Computed values

[r2SCAN] Ti3Rh2Au in P4/mmm, Zr substituting for Ti (next to 8 Rh and 4 Ti), 1 in 12: unit-cell parameter a = 2.958 Å, c-axis lattice parameter = 10.80 Å, average of the 12 shortest interatomic distances from the doping site = 2.807 Å, relative change in volume per atom = 1.422 %
[r2SCAN] Ti in P6/mmm, Pt substituting for Ti (14-fold site), 1 in 36: unit-cell parameter a = 4.566 Å, c-axis lattice parameter = 2.795 Å, average of the 14 shortest interatomic distances from the doping site = 2.945 Å, relative change in volume per atom = -1.095 %
[r2SCAN] CuNi2PdSc4 in R-3m, rhombohedral, cadmium-on-palladium substitution (CdPd), sublattice concentration 1/4: unit-cell parameter a = 4.556 Å, c-axis lattice parameter = 22.35 Å, average of the 8 shortest interatomic distances from the doping site = 2.878 Å, relative change in volume per atom = 1.318 %
[PBEsol] Co4Ti3V in P4/mmm, tetragonal, magnesium-on-titanium substitution (Mg_Ti) (14-fold site), sublattice concentration 1/12: unit-cell parameter a = 2.922 Å, c-axis lattice parameter = 11.69 Å, average of the 14 shortest interatomic distances from the doping site = 2.741 Å, relative change in volume per atom = 0.091 %
[r2SCAN] C4Hf6N3Nb in Cm, monoclinic: unit-cell parameter a = 5.624 Å, lattice parameter b = 3.247 Å, c-axis lattice parameter = 18.50 Å
[r2SCAN] CuIn3La3Pt2 in P-62m, hexagonal: unit-cell parameter a = 7.739 Å, c-axis lattice parameter = 4.128 Å, crystal density = 9.422 g/cc, nearest-neighbor distance averaged over all atoms = 2.935 Å, average distance between Cu and its 6 nearest neighbours = 2.769 Å
[r2SCAN] δ-NW, aluminum-on-tungsten substitution (AlW), sublattice concentration 1/18: unit-cell parameter a = 2.852 Å, c-axis lattice parameter = 2.872 Å, average of the 6 shortest interatomic distances from the doping site = 2.128 Å, relative change in volume per atom = -0.697 %
[r2SCAN] AlAs2B5P4 in P3m1, trigonal: unit-cell parameter a = 3.342 Å, c-axis lattice parameter = 16.93 Å
[HSE06] B-Nb2O5 in C2/c, monoclinic: unit-cell parameter a = 12.74 Å, lattice parameter b = 4.890 Å, c-axis lattice parameter = 5.577 Å, conventional-cell β = 104.1 degrees; vs lab value: a = 12.73 Å (crystal structure determination, on the paper's own axes)
[r2SCAN] MoN in P3m1, trigonal, tungsten-on-molybdenum substitution (WMo), sublattice concentration 1/18: unit-cell parameter a = 2.863 Å, c-axis lattice parameter = 2.841 Å, average of the 6 shortest interatomic distances from the doping site = 2.149 Å, relative change in volume per atom = 0.084 %
[r2SCAN] mitrofanovite Pt3Te4 in R-3m, Au substituting for Pt (next to 6 Te), 1 in 12: unit-cell parameter a = 4.020 Å, c-axis lattice parameter = 36.77 Å, average of the 6 shortest interatomic distances from the doping site = 2.782 Å, relative change in volume per atom = 0.100 %
[r2SCAN] Al3C3Y in P6_3/mmc, hexagonal, zinc-on-aluminum substitution (ZnAl) (3-fold site), sublattice concentration 1/24: unit-cell parameter a = 3.425 Å, c-axis lattice parameter = 17.26 Å, average of the 3 shortest interatomic distances from the doping site = 2.029 Å, relative change in volume per atom = 0.360 %